crystal	symmetry	system	functional	remark	result	experiment
tetragonal ordered Ge0.375Si0.625	No. 121	Ga dopant on a Ge site (site 1 of 2), substitution level 1/12	r2SCAN meta-GGA	-	cell parameter a 5.510 Å; cell parameter along the c axis 11.09 Å; mean dopant–neighbour distance over the 4 closest atoms 2.398 Å; ΔV_atom/V_atom 0.120 %	-
hexagonal URhSn	No. 189	-	PBEsol+D3(BJ)-ATM	-	DOS near E_F (about ±0.4 eV) 1.935 states/eV per atom; spin polarization near the Fermi level 78.97 %; maximum spin magnetic moment on a single atom 1.899 μB	ordered moment = 2.1 μB (for U, by neutron scattering)
orthorhombic VS2	No. 64	nanosheet, 2-layer	rev-vdW-DF2	-	cleavage energy E_cl 0.45 J m-2	-
La3W2N6	I4/mmm	(101) surface, 3.9 Å film	r2SCAN meta-GGA	-	mean distance to the closest neighbouring atom 2.045 Å; film thickness measured between the outermost atomic centers 2.969 Å; separation of the closest pair of atoms 1.812 Å	-
tetragonal Cd3SnSe4	No. 123	neutral Se monovacancy (next to 2 Cd and 4 Sn), supercell of 32 atoms	r2SCAN meta-GGA	-	mean radial shift ⟨Δr⟩ of the defect's first neighbours (negative if inward) -0.157 Å; maximum displacement of a host atom from its unrelaxed position 0.817 Å	-
cubic BeCu3S4	No. 215	-	DFT (PBEsol)	-	cell volume per atom 16.1 Å3/atom	-
tetragonal YHfIr2	No. 123	(110) face, thickness t = 9.1 Å	WC	-	DOS near E_F (about ±0.2 eV) 0.618 states/eV per atom	-
hexagonal Mg3Y3Au2Ag	No. 189	-	HSE06 hybrid DFT	-	theoretical E_gap 0.00 eV	-
rhombohedral Au4In3SbO8	No. 166	-	r2SCAN meta-GGA	-	mass density 9.346 g cm⁻³; mean distance to the closest neighbouring atom 2.092 Å; cell parameter a 6.766 Å; cell parameter along the c axis 18.58 Å; mean In–neighbor distance (6 nearest neighbors) 2.201 Å; mean Sb–neighbor distance (6 nearest neighbors) 2.259 Å	-
orthorhombic BaInAgSSe2	No. 63	-	DFT (PBEsol)	-	formation enthalpy -0.94 eV/atom	-
orthorhombic InS	-	Cr dopant on an In site, substitution level 1/16	vdW-DF-cx	-	net μ_spin per cell 3 μB; maximum spin magnetic moment on a single atom 2.769 μB	-
monoclinic CoTeBr	No. 12	neutral interstitial Co, 36 atoms per supercell, pure elements as reference	PET-OMat-S (machine-learned potential)	doubtful: it includes the strain energy of another functional's geometry	ΔE_f 1.42 eV	-
monoclinic AmI2	No. 14	(001) face, thickness t = 11.4 Å	r2SCAN meta-GGA	-	total magnetic moment per atom 2.33 μB/atom	-
tetragonal FeSb2O6	No. 136	(100) face, thickness t = 7.0 Å	PET-OMat-S (machine-learned potential)	-	surface energy γ 1.08 J m-2	-
tetragonal Ti2In5	No. 127	Ru dopant on an In site (site 2 of 2), substitution level 1/20	r2SCAN meta-GGA	-	DOS near E_F (about ±0.4 eV) 0.646 states/eV per atom	-
inverse trirutile Cr2WO6	-	-	r²SCAN-L	not the ground state	theoretical largest spacing between adjacent energy levels near the Fermi level 0.449 eV; theoretical energy separation between the highest filled and lowest empty states 0.449 eV	-
tetragonal La2HfRh4Ge3	No. 115	neutral Hf on the Rh site (site 2 of 3), supercell of 30 atoms	HSE06 hybrid DFT	-	DOS near E_F (about ±0.4 eV) 0.478 states/eV per atom	-
La5As4Bi	R-3m	neutral La vacancy (site 2 of 3), 40-atom cell, from the pure elements	SOGGA	doubtful: it includes the strain energy of another functional's geometry	ΔE_f 5.67 eV	-
Cs2Cu2SSe	Amm2	neutral Cu-on-S antisite, 36-atom cell, from the pure elements	PET-OMat-S (machine-learned potential)	-	ΔE_f 4.33 eV	-
rhombohedral ordered In0.2Al0.8As0.2Sb0.8	No. 160	neutral Al on the As site, supercell of 70 atoms	HSE06 hybrid DFT	doubtful: the k-mesh, or the interpolation on it, may be too coarse	theoretical largest spacing between adjacent energy levels near the Fermi level 0.245 eV; net μ_spin per cell 2 μB	-
tetragonal Ta8Ir	No. 139	(110) face, thickness t = 20.5 Å	HSE06 hybrid DFT	-	DOS near E_F (about ±0.2 eV) 0.735 states/eV per atom	-
IrRh4	-	(110) surface slab, thickness ≈ 8 Å, indexed as {210} in the underlying cubic cell	r2SCAN meta-GGA	-	DOS near E_F (about ±0.2 eV) 1.379 states/eV per atom	-
rhombohedral CoPdSi4	No. 166	-	r2SCAN meta-GGA	-	cell parameter a 3.857 Å; cell parameter along the c axis 19.61 Å; mass density 5.474 g cm⁻³; mean distance to the closest neighbouring atom 2.316 Å; separation of the closest pair of atoms 2.255 Å	-
tetragonal U2Ni2In	No. 127	-	DFT (PBEsol)	doubtful: the average over energy may be far from the value at the Fermi level itself, and can even change the other way	spin polarization near the Fermi level 54.34 %	-